{"compound": "CuScO2 grown in a hydrogen ambient (10^−1 bar, 1100 °C, anion share 0, Cu share 1) with Ca at a doping level of 10^18 cm⁻³ and given a post-growth anneal at 400 °C", "method": "VASP (PBEsol with hybrid band edges)", "remark": "hydrogen from H2 or its compound with the anion, whichever gives it the lower chemical potential; in holes, at the solubility limit", "log10 doping limit (cm⁻³)": 18.57}
{"compound": "Ga-doped (10^20.11 cm⁻³) SiGe with x_Ge = 25% and a growth temperature of 400 °C", "method": "Our DFT code (r2SCAN)", "log10 of the hole concentration in cm⁻³": 20.11, "acceptor level above the valence band maximum [eV]": 0.0320, "supersaturation Δμ [eV]": 0.239}
{"compound": "rock-salt indium nitride", "experiment": "InN (P63mc): formation enthalpy -4.8 kcal/mol (298 K)", "method": "r2SCAN+rVV10", "ΔHf [eV per atom]": 0.0}
{"compound": "lead hafnate", "space_group": "Pbam", "experiment": "band gap 3.4 eV (perovskite, optical measurement)", "method": "PBEsol", "theoretical VBM–CBM gap [eV]": 2.6}
{"compound": "CuI–CuBr mixed crystal with 20% CuBr and Zn impurities at a density of 10^16.5 cm⁻³ (growth conditions: 260 °C, anion share 0.92)", "method": "VASP (PBEsol with hybrid band edges)", "log10 of the hole concentration in cm⁻³": 18.82, "base-10 logarithm of the compensating charge per cubic centimeter": 17.46}
{"compound": "cubic inverse perovskite Ca3GeO(110) slab", "system": "same orientation, cut at a different position", "method": "r2SCAN", "remark": "may be polar", "surface formation energy [J/m2]": 1.5}
{"compound": "Cu2SiSe3", "space_group": "Cc", "system": "H in an interstitial position (H_{i})", "method": "the study of a defect (r2SCAN+rVV10, against HSE06's band edges)", "ΔHf of the defect at EF = E_VBM + Eg/2 in its most favorable growth limit [eV]": 1.33}
{"compound": "AcCuO2", "space_group": "R-3m", "method": "r2SCAN", "theoretical VBM–CBM gap [eV]": 2.6}
{"compound": "InSe: monolayer InSe with 1 F and 2 O added, structure 8cd22e", "method": "Our DFT code (PBEsol)", "energy difference ΔE with respect to the starting configuration [eV]": -0.36}
{"compound": "BP, doped with 10^19.6 cm⁻³ Si, grown at 1100 °C with anion share 0 and 10^−1 bar of hydrogen, annealed at 700 °C", "method": "HSE (25% exact exchange, 33% in cubic BN) defect energies in mass action", "log10 of the hole concentration in cm⁻³": 19.42, "log10 of the solid solubility limit in atoms/cm³": 18.98, "supersaturation Δμ [eV]": 0.292}
{"compound": "ordered BSe0.5S0.5", "space_group": "P-3m1", "method": "r2SCAN+D4", "mean atomic volume [Å3/atom]": 15}
{"compound": "rubidium hexafluoroantimonate", "space_group": "R-3", "method": "r2SCAN", "total magnetic moment per atom [μB per atom]": 0.0}
{"compound": "scheelite-type sodium pertechnetate", "method": "r2SCAN", "ΔHf [eV per atom]": -1.8}
{"compound": "zinc chloride", "space_group": "I-42d", "method": "rev-vdW-DF2", "theoretical VBM–CBM gap [eV]": 3.8}
{"compound": "SrThSb", "space_group": "I4/mmm", "method": "r2SCAN+rVV10", "crystal density [g/cm^3]": 7.32, "signed distance to the hull of all other phases (positive above) [meV per atom]": 47, "cohesive energy of the solid [eV per atom]": 4.60, "N(EF) [per eV per atom]": 0.49}
{"compound": "LiZnVO4", "space_group": "R-3", "method": "a hybrid's calculation of manganese's light (HSE06 ΔSCF on r2SCAN+U's structure, scaled to measurement)", "luminescence energy of divalent manganese [eV]": 2.20}
{"compound": "triclinic lithium titanyl phosphate", "method": "r2SCAN", "total magnetic moment per atom [μB per atom]": 0.0}
{"compound": "B2 ScPt(211) slab", "method": "r2SCAN", "workfunction [eV]": 3.4}
{"compound": "solid solution of 15 mol% BAs in BP, Si-doped at a level of 10^17.45 cm⁻³, grown under hydrogen (10^−1 bar, 700 °C, anion share 0) and thermally annealed at 600 °C", "method": "VASP (PBEsol with hybrid band edges)", "log10 of the hole concentration in cm⁻³": 17.32, "acceptor level above the valence band maximum [eV]": 0.0771, "base-10 logarithm of the compensating charge per cubic centimeter": 14.53, "supersaturation Δμ [eV]": -0.108}
{"compound": "solid solution of 40 mol% AlSb in GaSb, Be-doped at a level of 10^18.2 cm⁻³, grown under hydrogen (10^−3 bar, 400 °C, anion share 0.6) and thermally annealed at 350 °C", "method": "HSE (33% exact exchange) with PBEsol spin-orbit shift", "acceptor level above the valence band maximum [eV]": 0.0184}
{"compound": "delafossite silver gallium oxide", "space_group": "R-3m", "experiment": "bulk modulus 172 GPa (delafossite, powder, high-pressure X-ray diffraction)", "method": "r2SCAN", "K0 [GPa]": 160}
{"compound": "Al-doped 4H-SiC (10^19.5 cm⁻³) grown at 1600 °C with an anion share of 0.7", "method": "Our DFT code (r2SCAN)", "log10 of the hole concentration in cm⁻³": 18.75, "acceptor level above the valence band maximum [eV]": 0.160, "log10 of the solid solubility limit in atoms/cm³": 20.01, "supersaturation Δμ [eV]": -0.367}
{"compound": "BaSrMgGe2", "space_group": "Amm2", "method": "r2SCAN", "total magnetic moment per atom [μB per atom]": 0.0}
{"compound": "CuAlSiTe4", "space_group": "I-4", "method": "HSE06", "theoretical VBM–CBM gap [eV]": 1.6}